First-principles data

| Formula | Symmetry | Case | experiment | Theory | Remark | Result |
|---|---|---|---|---|---|---|
| CdHgZnS3 | #44 | - | - | LDA | - | CBM effective mass 0.08 m₀ |
| TaWS2Se2 | #187 | substitutional bismuth on the selenium site, 1/8 substitution | - | PBE+D3(BJ) | doubtful | density of states within about 0.4 eV of the Fermi energy 0.468 states/eV per atom |
| ordered NiSi0.5Ge0.5 | #26 | - | - | r2SCAN | doubtful: it includes the strain energy of another functional's geometry | mixing energy relative to NiGe and NiSi in the Pnma structure 19.71 meV/atom |
| indium monotelluride | #225 | neutral indium-site vacancy, 32-atom cell, In-rich growth conditions | - | PBEsol | - | defect formation energy 0.51 eV |
| boron nitride | #187 | ultrathin sheet, 2 ML | - | rev-vdW-DF2 | - | mh* (harmonic average over directions) 1.310 m₀ |
| rocksalt lead(II) sulfide | - | (110)-oriented surface, 6.3 Å thick film | - | LDA | - | surface energy per unit area 0.74 J m⁻² |
| C2Si | P3m1 | - | - | r2SCAN | - | calculated width of the largest electronic gap close to EF 1.632 eV; calculated energy of the lowest unoccupied state relative to the highest occupied state 1.632 eV |
| aluminum antimonide | #119 | neutral aluminum-site vacancy, 54-atom simulation cell, +1.6% equibiaxial strain parallel to (001) | - | WC | doubtful: the moment doesn't fit the electron count, so bands are partly filled on this k-mesh | net spin magnetic moment per cell 0.739 μB; maximum local spin moment 0.102 μB |
| gallium arsenide | - | film with its surfaces parallel to the (110) planes, ~8 Å thick | - | MS2 | - | E_vac − E_CBM 4.03 eV |
| lautite (CuAsS) | #62 | (001)-oriented surface, 10.7 Å thick film | - | PBEsol | - | mean distance to the closest neighbouring atom 2.217 Å; slab thickness d between the centres of the outermost atoms 9.788 Å; separation of the closest pair of atoms 2.127 Å |
| Sn2Ge7Si3 | #156 | - | - | GFN1-xTB (tight binding) | - | C44 21.91 GPa; Poisson's ratio νH in the Hill approximation 0.324; estimated Vickers hardness (empirical correlation) 4.130 GPa |
| CoNiGeSi | #11 | (010)-oriented surface, 8.1 Å thick film | - | LDA | doubtful: it includes the strain energy of another functional's geometry | surface energy per unit area 2.19 J m⁻² |
| ordered In0.4Al0.2Ga0.4As | #1 | - | - | MACE-MPA-0 (machine-learned potential) | - | bulk elastic modulus 59 GPa |
| hexagonal chromium disilicide | - | (0001)-oriented surface, 8.5 Å thick film | - | PBE | doubtful | surface energy per unit area 1.90 J m⁻² |
| YIn2AlO6 | #146 | - | - | SCAN | - | calculated band gap 2.91 eV |
| vacancy-ordered double perovskite rubidium hexaiodoplatinate | - | (111)-oriented surface, 12.9 Å thick film | - | r2SCAN | - | mean distance to the closest neighbouring atom 2.959 Å; slab thickness d between the centres of the outermost atoms 9.682 Å; separation of the closest pair of atoms 2.693 Å |
| ordered Zr0.5Ti0.5O2 | #13 | neutral zirconium-site vacancy, pure-element reservoirs, 36-atom supercell | - | MACE-MPA-0 (machine-learned potential) | - | defect formation energy 12.75 eV |
| ScCu3In2O6 | #12 | (010)-oriented surface, 4.9 Å thick film | - | r2SCAN+D3(BJ)-ATM | - | calculated lowest direct bandgap 0.971 eV |
| Pd2PtNi3Ge2Si | Pm | - | - | PET-OMat-S (machine-learned potential) | - | ΔEf -0.45 eV/atom |
| ordered Cd0.5Zn0.5Se | #26 | neutral selenium-site vacancy (site 2 of 2), 32-atom host supercell | undoped Cd0.5Zn0.5Se (alloy, F-43m): band gap 2.1 eV (experimental value quoted from Adachi's 2009 compilation) | PBE | - | calculated width of the largest electronic gap close to EF 1.098 eV; calculated energy of the lowest unoccupied state relative to the highest occupied state 1.098 eV |
| SiGe5 | #119 | (100)-oriented surface, 8.0 Å slab, dangling bonds saturated with H | - | HSE06@PBE | - | calculated band gap 1.83 eV |
| Pb4Te3Se | Pm-3m | - | - | r2SCAN | - | density 7.962 g/cm^3; mean distance to the closest neighbouring atom 3.228 Å; length of lattice vector a 6.457 Å; mean interatomic distance between tellurium and its 6 nearest neighbouring atoms 3.228 Å; mean interatomic distance between selenium and its 6 nearest neighbouring atoms 3.228 Å |
| SnSSe | #186 | ultrathin sheet, 1 ML | - | r2SCAN+D3(BJ) | doubtful | ionization potential 6.60 eV |
| B20 NiSi | P213 | (001) surface, 4.5 Å film | - | PBEsol | - | mean distance to the closest neighbouring atom 2.270 Å; slab thickness d between the centres of the outermost atoms 2.817 Å; separation of the closest pair of atoms 2.252 Å |